GGA-PBEsol predicts that ordered GeS$_{0.5}$Se$_{0.25}$Te$_{0.25}$ in Cm, #8 (uniaxial strain ∥ [001]: +1.5%) has a longest Ge–neighbour distance in the first coordination sphere of 3.072 Å and an avg. transverse strain ε$_T$ of -0.542 %.
HSE06+D3(BJ) predicts that InAl3As3Sb in Ima2 (on the lattice of GaAl3As3Sb) has a theoretical minimum vertical band gap of 1.541 eV.
PBE+D3(BJ) gives ordered W$_{0.75}$Mo$_{0.25}$Se$_2$ in Pmm2, #25 (uniaxial strain ∥ [010]: +3.6%) a m$_h$* (harmonic average over directions) of 1.014 mₑ, a strain energy E$_s$ of 4.222 meV/atom and a σ$_{uniaxial}$ (tensile > 0) of 1.696 GPa.
r²SCAN gives TiGe in F$\bar{4}$3m, #216 (keeping the SnGe lattice) a theoretical energy band gap of 0.6 eV.
DFT-LDA predicts that SrFe$_2$ZrO$_6$ in P4/mmm, #123 (P = 9 GPa) has a volume per atom of 9 Å3/atom.
PET-OMat-S (machine-learned potential) predicts that LiFeNbO$_4$ in Imma, #74 (uniaxial strain ∥ [100]: +1.2%) has a volume per atom of 12 Å3/atom.
PBE+U predicts that Li$_2$ZnCoF$_7$ in Imma, #74 has a formation energy per atom of -2.6 eV atom⁻¹.
vdW-DF-cx gives GaN in P$\bar{6}$m2, #187 an average DOS within approximately ±0.2 eV of the Fermi level of 0.286 states/eV per atom and a mean carrier speed at the Fermi energy of 4.899 10⁵ m/s.
HSE predicts that SrSnO$_2$ in P2$_1$/m, #11 (+2.25% [001]/[010] shear strain) has a theoretical minimum vertical band gap of 2.780 eV.
DFT-LDA gives RbScO$_2$ in P6$_3$/mmc, #194 ((0001) biaxial strain, ε = -4.5%) a conduction-band effective mass of 0.54 mₑ.
GGA-PBEsol predicts that rock-salt YS has an elastic constant C$_{44}$ of 23.61 GPa, a melting temperature T$_m$ of 2551 K, a Poisson's ratio ν$_H$ in the Hill approximation of 0.302, an aggregate compressional wave velocity V$_P$ of 5.815 km/s, an aggregate shear-wave velocity V$_S$ of 3.096 km/s and a Θ$_D$ (elastic) of 377.3 K. When it is measured, the C44 is 30 GPa, the melting point is 2333 K (quoted from Samsonov's handbook), the Poisson's ratio is 0.284 (NaCl type, polycrystal), the longitudinal speed of sound is 5794 m/s (NaCl type, polycrystal), the transverse speed of sound is 3.18 km/s (from the elastic constants, on a single crystal) and the Debye temperature is 387 K (NaCl structure, from elastic constants, from measured elastic constants).
r²SCAN gives cubic LaCoO3 in Pm-3m (remark: doubtful) a total magnetic moment per atom of 0.3 Bohr magnetons per atom. In the lab, LaCoO3 (perovskite, pseudocubic) shows a saturation moment per atom of 0.7 μB (10 K, per Co, at 25 kOe in plane; epitaxial film, tensile-strained on SrTiO3/Si(100), SQUID magnetometry).
RPBE predicts that Ga$_2$LuAlO$_6$ in R3, #146 (uniaxial strain ∥ [0001]: -2%) has a theoretical energy band gap of 3.4 eV.
MACE-MPA-0 (machine-learned potential) gives LiBiO$_3$ in C2/m, #12 a volume per atom of 14 Å3/atom.
DFT-LDA predicts that Sc6TiTe2 in P-62m (on the lattice of Sc6NiTe2) has a theoretical energy band gap of 0.0 eV.
PBE+D3(BJ) gives ordered W$_{0.5}$Mo$_{0.5}$SSe in P3m1, #156 (ε$_{biax}$ = +2.4% in the (0001) plane, all other strains zero) (remark: without LO-TO splitting) an ω$_{max}$(Γ) of 427 1/cm.
PET-MAD-S 1.6 (machine-learned potential) gives WCrO6 in P4/nmm a volume per atom of 14 Å3/atom.
GGA-PBEsol gives CsSc$_2$P$_2$ in I4/mmm, #139 an average DOS within approximately ±0.2 eV of the Fermi level of 0.647 states/eV per atom.
HSEsol gives a sheet of Al6Se5S (+0.5% biaxial strain in its plane) a theoretical energy band gap of 2.7 eV.
GGA-PBE gives t-HfO$_2$ ((001) biaxial strain, ε = -0.75%) (remark: without LO-TO splitting) an ω$_{max}$(Γ) of 675 1/cm. In experiments on unstrained HfO2 (P21/c), the highest zone-centre phonon is 773 cm⁻¹ (Raman scattering).
GFN1-xTB (tight binding) gives ordered In$_{0.5}$Ga$_{0.5}$N in Cm, #8 (uniaxial strain ∥ [100]: +3%) a strain energy E$_s$ of 4.166 meV/atom and a σ$_{uniaxial}$ (tensile > 0) of 2.997 GPa.
HSE predicts that Y4As2Te3 in P-43m has a theoretical minimum vertical band gap of 0.617 eV.
GGA-PBE gives ZrSiC2 in P63mc a conduction-band effective mass of 0.47 mₑ.
GGA-PBEsol gives Mo$_4$N$_3$ in I4/mmm, #139 (P = 4 GPa) a volume per atom of 11 Å3/atom.